TaOsRb2O6 (Fm-3m) by DFT (r2SCAN) => enthalpy of formation -2.09 eV per atom
Li3BiHgS4 (Cm) by r2SCAN+rVV10 => magnetic moment per atom 0.00 μB per atom
SrAg2O4 (I41/a) by DFT-PBEsol => density 6.44 g cm⁻³
Al5In3Be4S16 (P1) by DFT (r2SCAN) => magnetic moment per atom 0.00 μB per atom
YKSe2 (R-3m) by r2SCAN+rVV10 => decomposition energy for Se(s) loss 4.12 eV per Se atom, first-step mass loss due to Se release 55.2 %
KTiCl3 (Pnma) by r2SCAN+U+rVV10 => volume per atom 24.7 Å3/atom
Cm2O2(CN2) (P-3m1) by DFT (r2SCAN) => density 8.79 g cm⁻³, energy above the convex hull of competing phases -76 meV atom⁻¹, E_coh 6.53 eV per atom
AlSb (F-43m) by diffusion Monte Carlo on cohesion (with LDA's fixed nodes) => cohesive energy E_coh from diffusion quantum Monte Carlo 3.35 eV per atom [experiment: cohesive energy = 160 kcal/mol]
Cu2GaBS4 (Pmn21) by DFT (r2SCAN) => magnetic moment per atom 0.00 μB per atom
Eu2PBr (R-3m) by r2SCAN+U, with Eu²⁺ and U = 5 eV => bottom of the unoccupied 4f states (r2SCAN+U) 9.4 eV, position of the highest occupied 4f level (r2SCAN+U) -0.8 eV
LuZrAl2 (R3m) by DFT (r2SCAN) => enthalpy of formation -0.48 eV per atom
CuPS (Cc) by HSEsol => energy above the convex hull of competing phases 24 meV atom⁻¹
Ni3Ti (P63/mmc), spin polarisation off by DFT (r2SCAN) => density 8.16 g cm⁻³, E_coh 5.11 eV per atom, N(EF) 0.276 per eV per atom
Pt2PdBa2B2 (Cmcm) by DFT (r2SCAN) => density 10.04 g cm⁻³, energy above the convex hull of competing phases 172 meV atom⁻¹, E_coh 5.09 eV per atom, N(EF) 0.41 per eV per atom
Be3O2F2 (P-4m2) by r2SCAN+rVV10 => density 2.93 g cm⁻³, energy above the convex hull of competing phases 47 meV atom⁻¹, E_coh 5.92 eV per atom
LaSrCl3 (Cmmm) by DFT (r2SCAN) => volume per atom 31.8 Å3/atom
RhSeCl (P3m1) by hybrid DFT (HSE06) => computed bandgap 2.07 eV [experiment: RhSeCl (P63mc): band gap = 1.4 eV (powder, 295 K, transmission EELS onset)]
HfTlCsO3 (Cmcm) by hybrid DFT (HSE06) => computed minimum direct band gap 4.07 eV
CoSbO4 (P21/c) by r2SCAN+U => volume per atom 10.8 Å3/atom
CrK3Cl5 (Cmcm) by r2SCAN+U+rVV10 => enthalpy of formation -1.88 eV per atom
CoNi (P4/nmm) by DFT (r2SCAN) => density 9.17 g cm⁻³, energy above the convex hull of competing phases 14 meV atom⁻¹, E_coh 4.69 eV per atom, N(EF) 0.81 per eV per atom
Ni9O8F2 (R-3m) by r2SCAN+U => volume per atom 9.6 Å3/atom
Al3Pd2La (P6/mmm) by DFT (r2SCAN) => volume per atom 18.6 Å3/atom [experiment: volume = 18.51 Å³/atom (diffraction)]
Cd2TcO4 (Pbam) by DFT (r2SCAN) => magnetic moment per atom 0.00 μB per atom
Hg3AsSeI (P3) by r2SCAN+rVV10 => volume per atom 30.6 Å3/atom
MoCr2LiO6 (P1) by DFT-PBE => density 5.04 g cm⁻³, energy above the convex hull of competing phases 118 meV atom⁻¹, E_coh 5.42 eV per atom
PdHgCaF6 (R-3) by DFT (r2SCAN) => volume per atom 16.2 Å3/atom
Ag3K5F12 (P-1) by DFT (r2SCAN) => enthalpy of formation -2.18 eV per atom
Np3Ir2Ga9 (Immm) by DFT (r2SCAN) => enthalpy of formation -0.57 eV per atom
hexagonal CoO by r2SCAN+U+rVV10 => largest local moment 2.45 μ_B, magnetic polarization J 0.00 T, min(E_non-FM) − EFM -59 meV per magnetic atom [experiment: CoO (rock salt, Fm-3m): ordered moment = 3.8 μB (for Co)]
Cs3N3Se (P-421m) by hybrid DFT (HSE06) => computed bandgap 2.50 eV
ZrS3 (P21/m) by HSEsol => magnetic moment per atom 0.00 μB per atom